Computed values

We ran PBE+D3(BJ) on a 2D sheet of WSSe (Imm2) (2 monolayers) and found that its electron affinity χ is 3.78 eV. When a neutral Cd-on-Se antisite in Cd3SeTe2 (P3m1) (24-atom cell) is calculated with PBE0@PBE, the computed maximum gap around the Fermi energy is 0.819 eV. When the (010) CrTiHfN3 surface (Imm2) (8.6 Å thick) is calculated with vdW-DF-cx (remark: doubtful: it includes the strain energy of another functional's geometry), the surface energy σ is 1.62 J/m2. We ran DFT (PBEsol) on a Sn-on-Sb substitution in La4BiSb (I4mm) (sublattice concentration 1/5) (remark: doubtful: it includes the strain energy of another functional's geometry) and found that its substitution energy E_sub is 0.93 eV. When a 2D sheet of HfPtS2Te2 is calculated with HSEsol (remark: doubtful), the electron affinity χ is 4.45 eV. We ran DFT (PBE) on the (001) orthorhombic SnF2 surface (16.5 Å thick) and found that its ionization potential (IP) is 5.52 eV. When Si4Ge3C (P3m1) is calculated with SevenNet-0 (machine-learned potential), the heat of formation is 0.23 eV/atom. We ran HSE06 hybrid DFT on AlGaAs2 (P3m1) and found that its computed E_gap is 1.58 eV. When neutral interstitial O in Ge3Si3N8 (P-6) (28-atom supercell, referenced to the pure elements) is calculated with DFT (PBEsol), the formation enthalpy is 1.12 eV. We ran r2SCAN meta-GGA on HfMoAs4 (Cm) (remark: doubtful: it includes the strain energy of another functional's geometry) and found that its heat of formation is -0.52 eV/atom. When the (010) TiNbSi4 surface (P2_1/m) (3.6 Å thick) is calculated with DFT (PBE) (remark: doubtful: it includes the strain energy of another functional's geometry), the surface energy σ is 1.66 J/m2. We ran r²SCAN+rVV10 on Na4MoWO8 (F-43m) and found that its harmonic mean of the directional hole effective masses is 6.972 m₀ and its Na2WO4–Na2MoO4 mixing energy (Fd-3m endmembers as reference) is -0.085 meV/atom. We ran DFT (PBE) on TaNb3 (Fm-3m) and found that its bulk modulus is 177 GPa. We ran DFT (PBEsol) on Al4Sb3P (P-43m) (remark: doubtful) and found that its average electronic part of the relative permittivity is 11.41 and its directionally averaged long-wavelength refractive index is 3.377. We ran DFT (PBE) on Li4Mg3Bi (Im-3m) and found that its bulk modulus is 28 GPa. We ran DFT (PBEsol) on GaP and found that its V/N is 20.6 Å³/atom. Measurements on it find a volume of 20.24 Å³/atom (diffraction). When a Zn-on-Cd substitution (site 1 of 6) in Cd6S5Se (Cm) (sublattice concentration 1/18) is calculated with PET-MAD-S 1.6+D3(BJ) (machine-learned potential), the substitution energy E_sub is -0.33 eV. When the (010) ZrHfO4 surface (P2_1/m) (6.9 Å thick) is calculated with HSE06@PBE, the computed E_gap is 6.29 eV. When the (001) surface of anhydrite (CaSO4) (7.0 Å thick) is calculated with DFT-LDA (remark: doubtful: it includes the strain energy of another functional's geometry), the surface energy σ is 0.49 J/m2. We ran DFT (PBE) on the (100) LuNi2B2C surface (I4/mmm) (6.9 Å thick) (remark: doubtful: it includes the strain energy of another functional's geometry) and found that its surface energy σ is 2.29 J/m2. We ran DFT (PBEsol) on neutral antisite Al on the Ga sublattice in ScGaAl2O6 (R3) (40-atom supercell) and found that its mean radial shift ⟨Δr⟩ of the defect's first neighbours (negative if inward) is -0.055 Å and its maximum host-atom displacement Δr_max is 0.066 Å. We ran DFT (PBEsol) on the (100) surface of TaNO (C2/m) (12.4 Å film) and found that its ionization potential (IP) is 6.92 eV. When neutral antisite Sb on the Ga sublattice in GaSb (I-4m2) (supercell size: 32 atoms, chemical potential limit: Ga-rich) is calculated with DFT (PBE), the formation enthalpy is 0.22 eV. We ran HSE06 hybrid DFT on the (10-11) ilmenite-type ZnTiO3 surface (R-3) (8.4 Å thick) and found that its computed E_gap is 4.45 eV. Measurements on bulk ZnTiO3 (R-3) find a band gap of 3.06 eV. We ran DFT (PBE) on the (001) surface of PdNiGe (P4/nmm) (18.6 Å film) and found that its work function is 4.30 eV. When the (10-10) WMo2 surface (P-3m1) (15.3 Å thick) is calculated with DFT-LDA, the density of electronic states g(E) within roughly 0.2 eV on either side of the Fermi level is 0.632 states/eV per atom. We ran r²SCAN+rVV10 on MgCdTe2 (R3m) and found that its computed E_gap is 1.71 eV. When the (11-20) delafossite LaCuO2 surface (9.6 Å thick) is calculated with DFT (PBEsol), the electron affinity χ is 1.55 eV. We ran MACE-MPA-0 (machine-learned potential) on the (11-20) WC-type NbN surface (4.4 Å thick) and found that its surface energy σ is 2.49 J/m2. When a Pb-on-Lu substitution in LuScB2S6 (R-3) (sublattice concentration 1/4) is calculated with r2SCAN meta-GGA, the a is 6.057 Å, the lattice parameter c is 19.23 Å, the average of the 6 shortest interatomic distances from the doping site is 2.819 Å and the per-atom volume change ΔV/V_0 is 1.359 %. When Nb substituting for Zr in WZrSeTe3 (P3m1) (1 in 4) is calculated with optB88-vdW (remark: doubtful: it includes the strain energy of another functional's geometry), the substitution energy E_sub is 1.27 eV. We ran PET-OMAD-S (machine-learned potential) on neutral interstitial C in IrAgCuAl9 (P4mm) (24-atom supercell, referenced to the pure elements) and found that its formation enthalpy is 0.88 eV.